Simulation summary

## Ti<sub>2</sub>NbCN<sub>2</sub> (space group P3m1)
revTPSS results
calculated band gap: 0.0 eV

## NbWS<sub>4</sub> (space group P-6m2), +0.8% biaxial strain in the (0001) plane
GFN1-xTB (tight binding) results
calculated band gap: 0.0 eV

## ordered Ge<sub>0.625</sub>Si<sub>0.375</sub> (space group Pm)
GFN1-xTB (tight binding) results
calculated band gap: 0.2 eV

## ordered Mg<sub>0.5</sub>Cd<sub>0.5</sub>SnO<sub>3</sub> (space group Cm), -1% uniaxial strain along [100]
GGA-PBE results
calculated band gap: 1.3 eV

## HfSnS<sub>4</sub> (space group P-3m1), +0.8% uniaxial strain along [11-20]
HSE06@PBE results
calculated band gap: 1.9 eV

## Sc<sub>2</sub>GaN<sub>3</sub> (space group P-3m1)
GW (G0W0 from PBE) results
calculated band gap: 1.8 eV

## ordered In<sub>0.5</sub>Ga<sub>0.5</sub>S, ultrathin sheet, +3% biaxial strain in its plane
LDA results
calculated band gap: 1.4 eV

## K<sub>2</sub>TeBr<sub>6</sub> (space group Fm-3m), at 2 GPa
HSE06@PBE results
remark: doubtful: the step to a band edge, which was taken from another method's bands, may not hold here
calculated band gap: 2.0 eV
experiment: K2TeBr6 (P21/c) at ambient pressure: optical gap = 2.17 eV (optical)

## Cu2CdSnO4 (space group C2/m), -1% biaxial strain in the (001) plane
HSE03 results
calculated band gap: 1.4 eV

## ordered Cs<sub>0.25</sub>Rb<sub>0.75</sub>Au (space group P4/mmm), P4/mmm order with 50% unlike pairs
LDA results
calculated band gap: 0.0 eV

## YGa<sub>3</sub>O<sub>6</sub> (space group R3)
HSE06@PBE results
calculated band gap: 4.2 eV

## MoTa<sub>2</sub> (space group P-3m1)
GGA-PBEsol results
calculated band gap: 0.0 eV